Simulation summary

## vanadium niobium oxide VNbO4 in I-4m2
DFT (PBEsol) results
calculated band gap: 0.00 eV

## SnGeBiSb3Te8 in Pm
SCAN results
remark: doubtful: it includes the strain energy of another functional's geometry
energy of mixing from Ge2BiSb3Te8 and Sn2BiSb3Te8 in the Pm structure: 5.128 meV/atom

## monoclinic GaAlO3 in C2/m, (100) slab, film 17.5 angstroms in thickness
DFT (PBE) results
remark: doubtful: it includes the strain energy of another functional's geometry
surface energy: 0.66 J/m2

## Pt2GeSi in P2_1/m, (010) slab, film 5.5 angstroms in thickness
DFT (PBEsol) results
work function: 4.83 eV

## zinc-blende ZnS, (110) slab, film 17.1 angstroms in thickness
RPBE results
electron affinity: 3.44 eV
expt.: electron affinity = 3.8 eV ((110) face, photoemission ionisation energy minus band gap)

## CuVOTe in P4/nmm, (100) slab, film 7.2 angstroms in thickness
DFT (PBEsol) results
work function: 4.48 eV

## Pt-Cu-Al compound Pt2CuAl in P4/mmm, neutral vacant Pt site (Va_Pt), 32-atom simulation cell, with respect to the elemental phases
PET-OMat-S (machine-learned potential) results
formation energy: 1.97 eV

## CdZnSe2 in P3m1, (11-20) surface, 8.4 Å film
HSE06@PBE results
calculated band gap: 2.51 eV
expt.: bulk CdZnSe2 (alloy, F-43m): band gap = 2.1 eV (experimental value quoted from Adachi's 2009 compilation)